{"compound": "CsF", "system": "2D sheet", "method": "DFT (r2SCAN)", "mean in-plane stiffness (2D Young's modulus) [N/m]": 24.13}
{"compound": "tetragonal FeCo2Pd", "space_group": "P4mm, No. 99", "system": "+2.4% biaxial strain in the (110) plane", "method": "PW91", "DOS near EF (about ±0.2 eV) [states/eV per atom]": 0.852, "average electron speed at the Fermi level [10⁵ m/s]": 3.398, "spin polarisation near the Fermi level [%]": -63.29, "largest on-site spin moment [μ_B]": 2.857}
{"compound": "HfZr4O10", "space_group": "R-3m", "method": "MACE-MPA-0 (machine-learned potential)", "enthalpy of formation [eV atom⁻¹]": -3.49}
{"compound": "GeP", "system": "2D sheet, +1% biaxial strain in its plane", "method": "DFT (r2SCAN)", "CBM depth below vacuum [eV]": 4.04}
{"compound": "chalcopyrite ZnGeP2", "method": "DFT (PBEsol)", "volume [Å^3/atom]": 19.7, "measured": "volume = 20.05 Å³/atom (diffraction)"}
{"compound": "monoclinic CuCr2O3", "space_group": "C2/m, No. 12", "method": "DFT-LDA", "magnetic moment per atom [μB/atom]": 0.16}
{"compound": "rhombohedral MnS", "space_group": "R-3m, No. 166", "system": "+1.6% biaxial strain in the (0001) plane", "method": "SevenNet-0 (machine-learned potential)", "volume [Å^3/atom]": 17.2, "measured": "unstrained MnS (F-43m): volume = 21.95 Å³/atom (diffraction)"}
{"compound": "Hf2ZrTiN4", "space_group": "R3m", "system": "+1.5% uniaxial strain along [11-20]", "method": "DFT (PBEsol)", "DOS near EF (about ±0.2 eV) [states/eV per atom]": 0.317, "E(ε) − E(0) [meV per atom]": 2.788, "uniaxial tensile stress (negative in compression) [GPa]": 5.529}
{"compound": "KLaTa2O6", "space_group": "P4/mmm", "method": "SevenNet-l3i5 (machine-learned potential)", "remark": "without LO-TO splitting", "top zone-centre optical mode [cm^-1]": 673}
{"compound": "monoclinic HfTi2N3", "space_group": "C2/m, No. 12", "system": "C2/m order", "method": "DFT (PBE)", "crystal density [g/cm³]": 8.444, "mean nearest-neighbor separation [Å]": 2.152, "unit-cell edge length a [Å]": 5.348, "b [Å]": 9.271, "cell length c [Å]": 5.320, "conventional unit-cell parameter β [deg]": 109.5}
{"compound": "hexagonal TiO2", "space_group": "P6_422, No. 181", "system": "-3% biaxial strain in the (0001) plane, other dimensions held", "method": "GFN1-xTB (tight binding)", "me* [m_e]": 2.14, "measured": "unstrained TiO2 (anatase, I41/amd): electron mass = 1 m_e (smallest effective mass, slightly oxygen-deficient)"}
{"compound": "HfSSe", "space_group": "P3m1", "system": "+4.5% shear strain between [0001] and [1-100]", "method": "GW (G0W0@LDA)", "calculated direct band gap [eV]": 2.222}
{"compound": "ZrO2", "space_group": "P42/nmc", "method": "DFT (PBE)", "enthalpy of formation [eV atom⁻¹]": -3.42, "measured": "ZrO2 (phase not stated): formation enthalpy = -1090 kJ/mol, or -3.78 eV/atom (298 K)"}
{"compound": "rhombohedral Li2Sn2C3", "space_group": "R3m, No. 160", "system": "at 2 GPa", "method": "DFT (PBEsol)", "unit-cell edge length a [Å]": 3.468, "cell length c [Å]": 27.38, "crystal density [g/cm³]": 5.018, "mean nearest-neighbor separation [Å]": 2.146, "shortest Sn–X distance (X in the first shell) [Å]": 2.109, "distance from Sn to its farthest first-shell neighbor [Å]": 2.202}
{"compound": "vacancy-ordered double perovskite Rb2TeCl6", "system": "-2.4% biaxial strain in the (001) plane", "method": "DFT (PBE)", "volume [Å^3/atom]": 31.7, "measured": "unstrained Rb2TeCl6 (Fm-3m): volume = 29.77 Å³/atom (diffraction)"}
{"compound": "orthorhombic TiMo2CrB4", "space_group": "Amm2, No. 38", "system": "+1% biaxial strain in the (100) plane", "method": "DFT (PBEsol)", "magnetic moment per atom [μB/atom]": 0.08}
{"compound": "K2Au2I3F3", "space_group": "Fmm2", "method": "SevenNet-0 (machine-learned potential)", "remark": "without LO-TO splitting", "top zone-centre optical mode [cm^-1]": 453}
{"compound": "anatase HfO2", "space_group": "I4_1/amd, No. 141", "system": "+0.5% biaxial strain in the (001) plane", "method": "DFT (PBEsol)", "remark": "without LO-TO splitting", "top zone-centre optical mode [cm^-1]": 644, "measured": "unstrained HfO2 (monoclinic, P21/c): highest zone-centre phonon = 774 cm⁻¹ (highest Raman-active mode, Raman spectroscopy)"}
{"compound": "orthorhombic BaPbTi2O6", "space_group": "Pmm2, No. 25", "method": "hybrid DFT (HSE06)", "calculated band gap [eV]": 3.25}
{"compound": "orthorhombic ZrNb3Si4", "space_group": "Pmmm, No. 47", "method": "PET-OMat-S (machine-learned potential)", "remark": "without LO-TO splitting", "top zone-centre optical mode [cm^-1]": 389}
{"compound": "monoclinic GaAlNAs", "space_group": "Cm, No. 8", "system": "Cm order with 50% unlike pairs", "method": "PET-OMat-S (machine-learned potential)", "volume [Å^3/atom]": 16.5}
{"compound": "rhombohedral Sc3InN4", "space_group": "R-3m, No. 166", "method": "DFT-LDA", "remark": "doubtful: it includes the strain energy of another functional's geometry", "energy difference ΔE with respect to the P2/m ordered configuration [meV per atom]": -9.813}
{"compound": "GaAlAsSb", "space_group": "P3m1", "method": "HSE06@PBE", "calculated band gap [eV]": 0.98}
{"compound": "monoclinic AuAlSSe", "space_group": "Cc, No. 9", "method": "PBE0@PBE", "calculated direct band gap [eV]": 3.415}
{"compound": "orthorhombic MnCoN", "space_group": "Pnma, No. 62", "method": "DFT-LDA", "remark": "doubtful: it includes the strain energy of another functional's geometry", "enthalpy of formation [eV atom⁻¹]": -0.25}
{"compound": "Li2IrMoO6", "space_group": "R3", "method": "DFT (PBEsol)", "magnetic moment per atom [μB/atom]": 0.09}
{"compound": "orthorhombic InNiSb", "space_group": "Pna2_1, No. 33", "method": "DFT (PBE)", "magnetic moment per atom [μB/atom]": 0.00}
{"compound": "Pb2ZrGeO6", "space_group": "Amm2", "system": "Amm2 order with 50% unlike pairs", "method": "LAK", "me* [m_e]": 0.42}
{"compound": "monoclinic GeSi3O8", "space_group": "C2, No. 5", "method": "WC", "calculated band gap [eV]": 4.69}
{"compound": "WMoTe4", "system": "2D sheet", "method": "DFT (PBE)", "mean nearest-neighbor separation [Å]": 2.740, "vertical height h between the lowest and highest atoms [Å]": 3.626, "unit-cell edge length a [Å]": 3.562, "b [Å]": 6.170, "average Te-site bond length (3 nearest neighbors) [Å]": 2.741}
{"compound": "rhombohedral Pt4Pd", "space_group": "R-3m, No. 166", "system": "+1.6% biaxial strain in the (0001) plane", "method": "PET-MAD-S 1.6 (machine-learned potential)", "volume [Å^3/atom]": 15.5}
{"compound": "tetragonal In6P3As2Sb", "space_group": "P-4m2, No. 115", "method": "PW91", "remark": "doubtful: it includes the strain energy of another functional's geometry", "enthalpy of formation [eV atom⁻¹]": -0.20}